Computed values

Within HISS, the (110) surface of Ta5W (P4/mmm) (4.6 Å film) is found to have a work function of 4.83 eV.

A sheet of WMoS2Te2 (Pm) (1 layer) was studied in r²SCAN+D3(BJ), where its energy of formation equals -0.44 eV/atom.

Within r2SCAN, TaCo2 (Fd-3m, No. 227) (remark: doubtful) is found to have a net spin moment of the cell of 24.25 μB.

Within HISS, stannite Cu2CdSnS4 (I-42m, No. 121) (remark: doubtful) is found to have a calculated widest gap near the Fermi level of 1.813 eV. When it is measured, the band gap is 1.45 eV.

Within HSE06, a S_O center (site 1 of 4) in ordered Ba0.5Ca0.5SnO3 (Pmn21, No. 31) (sublattice concentration 1/24) (remark: doubtful: it includes the strain energy of another functional's geometry) is found to have a substitution energy of 3.96 eV.

A (100) surface slab of Rb2NaMnF6 (ca. 12 Å thick, outermost fluorine exchanged for bromine) was studied in PBEsol, where its mean distance to the nearest neighbour equals 2.222 Å, its height between the outermost atoms equals 12.93 Å and its distance from a replaced site to the nearest atom of the rest of the film equals 2.432 Å.

A Pt_In center in Pd3In (Pm-3m, No. 221) (12.5% Pt doping) was studied in HSEsol, where its density of states within about 0.4 eV of the Fermi level equals 0.495 states/eV per atom.

A neutral V_Te center in a sheet of Cu2TeCl6 (supercell of 36 atoms) was studied in r2SCAN, where its work function equals 6.23 eV.

Ca3Cu2Mn2As4 (P-3m1, No. 164) was studied in PBEsol+DMFT, where its largest lasting moment of a d shell in the paramagnet equals 3.913 μB and its largest instantaneous moment of a d shell equals 4.011 μB.

Within PBEsol, Ca2CrNbO6 (P21/c, No. 14) (remark: not the ground state; doubtful) is found to have a hole mass (harmonic mean over directions) of 7.400 m_e.

a (110)-oriented Heusler ZrPd2In surface (4.6 Å thick) was studied in LDA, where its density of states within about 0.2 eV of the Fermi level equals 0.766 states/eV per atom.

a (110)-oriented PdCrO4 surface (I41md, No. 109) (4.5 Å thick) was studied in r²SCAN+rVV10, where its net moment equals 0.00 μB/atom.